Simulation summary

With DFT (PBEsol), we obtain for Sr2K2AsPO8 [Amm2] a m_e* of 0.51 m_0.

With MACE-MPA-0 (machine-learned potential), we obtain for ordered In0.375Ga0.625P0.25As0.75 [R3m, No. 160] a frequency of the lowest Γ-point optical mode (negative values denote imaginary frequencies) of 24.85 cm-1.

Calculations on SrO [P42/mnm] (on the lattice of BaO) with DD-RSH-CAM+SOC yield a theoretical energy band gap of 5.12 eV. In experiments on unstrained SrO (rock-salt, Fm-3m), the band gap is 5.9 eV.

Calculations on Br4K2Pd [I4/mmm, No. 139] with rev-vdW-DF2 yield an average volume per atom of 33.1 Å3/atom. As measured, Br4K2Pd (P4/mmm) has a volume of 33.79 Å³/atom (diffraction).

Calculations on Ir4ScY3 [P4/mmm, No. 123] with PET-OMat-S (machine-learned potential) yield an average volume per atom of 19.3 Å3/atom.

With DFT (PBEsol), we obtain for Y2Sc2AlN5 [Immm] (remark: doubtful: the gap is so narrow that the bands may be inverted) a m_e* of 0.25 m_0.

Calculations on ordered TaSi0.5Ge0.5 [Cmmm, No. 65] with OFR2 yield an average volume per atom of 16.0 Å3/atom.

With r2SCAN meta-GGA, we obtain for AsB4N2P [P3m1, No. 156] (at a pressure of 6 GPa) an average volume per atom of 9.0 Å3/atom.

Calculations on Cu2GaScTe4 [I-4, No. 82] with evGW@r²SCAN yield a theoretical E_g^dir of 1.886 eV.

Calculations on AsGa4N3 [P-43m, No. 215] with r2SCAN meta-GGA yield an average volume per atom of 13.9 Å3/atom.

Calculations on AsB4P2Sb [R3m, No. 160] with PET-OMat-S (machine-learned potential) yield an E_f of 0.00 eV/atom.

Calculations on Al3Ni2Pt [Cmmm, No. 65] with HSE06 hybrid DFT yield a DOS within ~0.2 eV of E_F of 0.275 states/eV per atom.

With r2SCAN meta-GGA, we obtain for HgMg2Se6Zn3 [P3m1, No. 156] an average volume per atom of 25.0 Å3/atom.

Calculations on CF2Y2 [P-3m1, No. 164] with PET-MAD-S 1.6 (machine-learned potential) yield an E_f of -2.76 eV/atom.

With r²SCAN+rVV10, we obtain for TiNi2Al3 [P4/mmm] a DOS within ~0.2 eV of E_F of 0.519 states/eV per atom.

With HSE06 hybrid DFT, we obtain for AuO2Sr [C2/m, No. 12] a theoretical energy band gap of 2.90 eV.